First-principles data

Ca3STe2 (P-3m1) was studied in HSE06 hybrid DFT, where its computed direct band gap equals 3.240 eV.
Within HSE06 hybrid DFT, cubic CsNa2As (No. 225) is found to have a computed direct band gap of 1.179 eV.
trigonal AlPSiSe (No. 156) (at the lattice parameters of AlAsSiSe) was studied in r2SCAN+D4, where its computed direct band gap equals 1.615 eV.
Within RS-DDH+SOC, monoclinic Na2Li2HfO4 (No. 12) is found to have a computed direct band gap of 6.250 eV.
Within SCAN0, orthorhombic InGa2N3 (No. 44) (P = 2.5 GPa) is found to have a computed direct band gap of 2.832 eV.
orthorhombic silicon carbide (No. 44) (P = 16 GPa) was studied in r2SCAN meta-GGA, where its computed direct band gap equals 1.924 eV. Experimentally, SiC (cubic, F-43m) at ambient pressure has a smallest direct gap of 6.0 eV (300 K).
zinc-blende GaAs (F-43m) was studied in HSE06 hybrid DFT, where its computed direct band gap equals 1.427 eV. In the lab, GaAs (F-43m) shows a band gap of 1.43 eV (zincblende).
In5As2P3 (R3m) was studied in B1WC, where its computed direct band gap equals 0.780 eV. When In5As2P3 (alloy, F-43m) is measured, the band gap is 0.93 eV (film, 4 K, photoluminescence).
RbLiZnS2 (C2/c) was studied in HSE06 hybrid DFT, where its computed direct band gap equals 3.826 eV.
Within r2SCAN+SOC, monoclinic barium bismuthate (No. 12) ((001) biaxial strain, ε = -1%) is found to have a computed direct band gap of 1.224 eV.
Within ωB97X, tetragonal CaPbTe2 (No. 123) (at the lattice parameters of CaSnTe2) is found to have a computed direct band gap of 5.040 eV.
monoclinic BaSiS3 (No. 12) (at the lattice parameters of BaSiSe3) was studied in revM11, where its computed direct band gap equals 9.093 eV.